tetragonal TiBeH in P4/nmm, #129
functional: r²SCAN
cell volume per atom: 9.2 A^3/atom

orthorhombic BaAuTeF in Cmme, #67
functional: r²SCAN+rVV10
cell volume per atom: 25.9 A^3/atom

trigonal Pb2InS2Cl in P3m1, #156
functional: r²SCAN+rVV10
cell volume per atom: 28.0 A^3/atom

hexagonal BaTa3Te3 in P63/m, #176
functional: PBE
cell volume per atom: 28.2 A^3/atom

Na3Li2Hg3 in P63/mcm
functional: r²SCAN+rVV10
cell volume per atom: 22.9 A^3/atom

rhombohedral barium hexafluorogermanate in R-3m, #166
functional: r²SCAN
cell volume per atom: 13.8 A^3/atom
measured: volume = 13.63 Å³/atom (diffraction)

orthorhombic Y2MgNi2 in Cmmm, #65
functional: PBE
cell volume per atom: 21.1 A^3/atom

Li4CeSn2 in R-3m
functional: LDA
cell volume per atom: 20.4 A^3/atom